First-principles data

Task: estimate the r2SCAN meta-GGA result for CaSn<sub>2</sub>Bi<sub>2</sub> [#166] (under biaxial strain of -3% in the (10-10) plane).
Answer: density of states within about 0.2 eV of the Fermi level 0.073 states/eV per atom, energy relative to the unstrained cell 13.11 meV/atom and mean in-plane stress, positive in tension -2.239 GPa

Task: estimate the HSE12 result for VCu [#221] (remark: doubtful: the cell is unstable against strain in DFT).
Answer: bulk modulus 171 GPa

Q: What does OFR2 give for IrPb<sub>2</sub> [#225]?
A: The density of states within about 0.2 eV of the Fermi level is 0.401 states/eV per atom and the mean Fermi velocity is 7.597 10⁵ m/s.

Task: estimate the r2SCAN meta-GGA result for Mo<sub>5</sub>RuGe<sub>2</sub> [#115].
Answer: density of states within about 0.2 eV of the Fermi level 0.659 states/eV per atom

As measured, ZrGe2 (Cmcm) has a volume of 17.78 Å³/atom (diffraction).
Task: estimate the DFT-LDA result for ZrGe<sub>2</sub> [#180].
Answer: volume 17 Å³ per atom

Q: What does r2SCAN meta-GGA give for Al<sub>5</sub>N<sub>2</sub>PAs<sub>2</sub> [#160] (ordered, space group R3m, 40% unlike pairs)?
A: The energy relative to the R3m order with 20% unlike pairs is -0.062 meV/atom.

Task: estimate the MS1 result for B5NAs2Sb2 [R3m].
Answer: density of states within about 0.2 eV of the Fermi level 0.053 states/eV per atom

Q: What does DFT (PBEsol) give for Ca<sub>2</sub>NiO<sub>4</sub> [#139] (↑↓↑↓ spin stacking of (110) planes)?
A: The magnetic moment is 0.0 μB per atom.

Task: estimate the DFT (PBEsol) result for D022 NbPd<sub>3</sub> (under biaxial strain of +1.5% in the (110) plane).
Answer: density of states within about 0.2 eV of the Fermi level 0.477 states/eV per atom, mean Fermi velocity 4.503 10⁵ m/s, energy relative to the unstrained cell 8.057 meV/atom and mean in-plane stress, positive in tension 5.925 GPa

Task: estimate the r2SCAN meta-GGA result for Nb<sub>4</sub>GaC<sub>2</sub>As [#187] (under 3 GPa).
Answer: lattice constant a 3.238 Å, lattice constant c 12.53 Å, density 7.886 g/cm³, mean distance to the nearest neighbour 2.326 Å and mean distance from the As site to its 6 nearest neighbours 2.639 Å

Q: What does SevenNet-l3i5 (machine-learned potential) give for Cu<sub>2</sub>HgSiO<sub>4</sub> [#31]?
A: The lowest optical phonon at the zone centre (negative if imaginary) is 17.07 cm⁻¹.

Q: What does HSE06 hybrid DFT give for TiTaGe2Si2 [F222]?
A: The volume is 15 Å³ per atom.

Q: What does MACE-MPA-0 (machine-learned potential) give for Sn<sub>3</sub>Hg<sub>3</sub>S<sub>2</sub>Te<sub>4</sub> [#6]?
A: The formation energy is -0.2 eV per atom.

Task: estimate the r2SCAN meta-GGA result for Li<sub>5</sub>HF<sub>4</sub> [#166] (under biaxial strain of +3% in the (0001) plane).
Answer: hole mass (harmonic mean over directions) 1.684 m_e, energy relative to the unstrained cell 6.124 meV/atom and mean in-plane stress, positive in tension 4.684 GPa

Q: What does GLLB-SC give for C3ClN [P21/m] (at 3 GPa)?
A: The electron effective mass is 1.09 electron masses.

Task: estimate the HISS result for Pt<sub>3</sub>Cu<sub>5</sub> [#65].
Answer: density of states within about 0.2 eV of the Fermi level 0.323 states/eV per atom

Task: estimate the HSE06 hybrid DFT result for AcLaTl<sub>2</sub>Te<sub>3</sub>Se [#12].
Answer: volume 38 Å³ per atom

Task: estimate the DFT (PBEsol) result for TiGeO4 [C2/m] (C2/m order with 75% unlike pairs).
Answer: onset of strong absorption (10 per μm) 3.249 eV, reflectance at 589 nm 18.35 %, refractive index at 589 nm 2.498, extinction coefficient at 589 nm 0.000, refractive index at 193 nm 2.507 and extinction coefficient at 193 nm 1.132

Task: estimate the DFT-LDA result for AgAu3In [C2/c] (remark: doubtful: it includes the strain energy of another functional's geometry).
Answer: formation energy -0.1 eV per atom

Q: What does r2SCAN meta-GGA give for Nb4Mo8IrRh3 [Cm] (+1.5% biaxial strain in the (001) plane)?
A: The longest distance from Mo to its first shell of neighbours is 3.239 Å and the strain normal to the (001) plane is -0.928 %.

Task: estimate the SevenNet-l3i5 (machine-learned potential) result for CdCoF5 [Immm] (+1.2% shear strain between [010] and [001]).
Answer: energy relative to the unstrained cell 0.060 meV/atom and shear stress 0.108 GPa

Task: estimate the r2SCAN meta-GGA result for Sc<sub>2</sub>GeTe<sub>4</sub> [#12].
Answer: calculated band gap 0.5 eV

Task: estimate the evGW0@r2SCAN result for LiSr<sub>2</sub>AgP<sub>2</sub> [#187].
Answer: calculated band gap 1.1 eV

Task: estimate the HSE06 hybrid DFT result for Fe4Co6NiPd5 [P-1].
Answer: magnetic moment 1.7 μB per atom

Task: estimate the LAK result for Mg<sub>2</sub>NbO<sub>3</sub> [#12] (remark: doubtful: it includes the strain energy of another functional's geometry).
Answer: formation energy -2.3 eV per atom

Q: What does SevenNet-0 (machine-learned potential) give for Y2Cu2Al [Cmmm]?
A: The shear modulus (Hill average) is 21.48 GPa, the Young's modulus (Hill average) is 58.57 GPa, the Poisson's ratio (Hill average) is 0.363, the longitudinal speed of sound in a polycrystal is 4.295 km/s, the transverse speed of sound in a polycrystal is 1.991 km/s and the elastic Debye temperature is 244.6 K.

Q: What does MS0 give for Cu<sub>3</sub>In<sub>2</sub>Sn<sub>3</sub> [#166] (cell parameters taken from Ag<sub>3</sub>In<sub>2</sub>Sn<sub>3</sub>)?
A: The calculated band gap is 0.0 eV.

Q: What does LDA+U give for CaInVF6 [P312]?
A: The largest spin moment on one atom is 1.843 μB.

Task: estimate the DFT-LDA result for CaLaInSn [#38].
Answer: formation energy -0.7 eV per atom

Task: estimate the r2SCAN meta-GGA result for wolframite-type MnMoO<sub>4</sub>.
Answer: calculated band gap 0.6 eV

Task: estimate the r2SCAN meta-GGA result for Mg<sub>3</sub>S<sub>2</sub>Te [#164] (-1% uniaxial strain parallel to [11-20]).
Answer: energy relative to the unstrained cell 0.758 meV/atom and uniaxial stress, positive in tension -1.172 GPa

Q: What does DFT (PBEsol) give for MgYNi<sub>4</sub> [#216] (-2% uniaxial strain parallel to [110])?
A: The density of states within about 0.2 eV of the Fermi level is 0.848 states/eV per atom, the energy relative to the unstrained cell is 3.133 meV/atom and the uniaxial stress, positive in tension is -3.650 GPa.